First-principles data

Task: estimate the hybrid DFT (HSE06) result for rhombohedral Pb2SnTiO6 [R3m] (under biaxial strain of -2% in the (0001) plane).
Answer: calculated energy band gap 4.20 eV

Task: estimate the DFT (r2SCAN) result for trigonal GeSi7 [P3m1].
Answer: mean atomic volume 20.4 A^3/atom

Task: estimate the hybrid DFT (HSE06) result for monoclinic In6PAs5 [Cm].
Answer: calculated direct band gap 0.499 eV

Task: estimate the AM05 result for stishovite (SiO2) [P42/mnm].
Answer: calculated direct band gap 5.197 eV
As measured, SiO2 (P42/mnm) has an optical gap of 8.75 eV (single crystal, 290 K, optical absorption threshold).